Calculated properties

DFT-LDA run on orthorhombic Cs2Ba2Cl3Br3 (space group Pmm2) finished: computed band gap = 3.87 eV
HSE06@PBE run on Ga2AlP3 (space group I-4m2), on the lattice of Ga2AlAs3 finished: computed band gap = 1.69 eV
DFT (PBEsol) run on tetragonal Rb4KNaAu2O2 (space group P4/mmm), -4.5% equibiaxial strain in (001) (remark: doubtful: the gap is so narrow that the bands may be crossed or inverted) finished: computed band gap = 0.04 eV
PW91 run on hexagonal ordered Pd2Si0.5Ge0.5 (space group P-6m2) finished: computed band gap = 0.00 eV
WC run on Sn2GeSi7 (space group R3m) finished: computed band gap = 0.00 eV
r2SCAN meta-GGA run on SrCaHf2O6 (space group I-42m), -1.2% biaxial strain in the (001) plane finished: computed band gap = 4.77 eV
HSE06@PBE run on monoclinic Ge3SSeTe (space group Cm), [001] axis strained uniaxially by +2.4% finished: computed band gap = 0.32 eV
HSE06@PBE run on trigonal Sr3SnSe (space group P3m1), cell parameters taken from Sr3GeSe finished: computed band gap = 0.91 eV
DFT (PBE) run on rhombohedral Cu3TeS3Cl (space group R3m), -0.8% equibiaxial strain in (0001) finished: computed band gap = 0.79 eV
DFT (PBE) run on monoclinic ordered W0.5Mo0.5N (space group C2/m), uniaxial ε_[010] = +1%, ε⊥ = 0 finished: computed band gap = 0.00 eV
DFT (PBE) run on trigonal YScGaN3 (space group P3m1), -2.4% equibiaxial strain in (0001) finished: computed band gap = 0.72 eV
DFT-LDA run on tetragonal Zr4TaC5 (space group I4/mmm) finished: computed band gap = 0.00 eV
DFT (PBE) run on monoclinic YScSi2O7 (space group C2), 100% unlike-species pairs, C2 ordering finished: computed band gap = 4.61 eV
r2SCAN meta-GGA run on tetragonal ScTaO4 (scandium orthotantalate) (space group I-4m2) finished: computed band gap = 3.21 eV
HSE06@PBE run on rutile tin(IV) oxide, under +2.25% shear between [100] and [001] finished: computed band gap = 2.38 eV [measured: unstrained SnO2 (rutile, P42/mnm): band gap 3.7 eV]
PBE+D3 run on orthorhombic Zn4STe2Se (space group Pmm2) finished: computed band gap = 0.96 eV
HSE06@PBE run on monoclinic zirconium(IV) oxide (space group P21/c), +2.25% biaxial strain in (001), no Poisson relaxation finished: computed band gap = 5.56 eV [measured: unstrained ZrO2 (P21/c): band gap 5.5 eV]
GLLB-SC run on trigonal ordered In0.5Al0.5N (space group P3m1), uniaxial ε_[0001] = -4.5%, ε⊥ = 0 finished: computed band gap = 2.50 eV [measured: In0.5Al0.5N (alloy, wurtzite, P63mc): optical gap 2.56 eV (film, sputtered on sapphire, degenerate n-type 10^20-10^21 cm-3, Burstein-Moss shifted)]
DFT-LDA run on orthorhombic WMo2ReSe8 (space group Pmm2) finished: computed band gap = 0.00 eV
HSEsol run on rhombohedral Bi3SbTe6 (space group R3m) finished: computed band gap = 0.38 eV
DFT (PBEsol) run on orthorhombic NbWMo3 (space group Fmm2), +2% equibiaxial strain in (001) finished: computed band gap = 0.00 eV
B3LYP run on trigonal ordered SnS1.5Se0.5 (space group P3m1) finished: computed band gap = 1.72 eV
rev-vdW-DF2 run on calomel (mercury monochloride) finished: computed band gap = 2.25 eV [measured: band gap 3.5 eV]
HSE06@PBE run on NaCl-type barium monoselenide, external pressure of 1 GPa finished: computed band gap = 2.66 eV [measured: BaSe (Fm-3m) at ambient pressure: band gap 3.6 eV]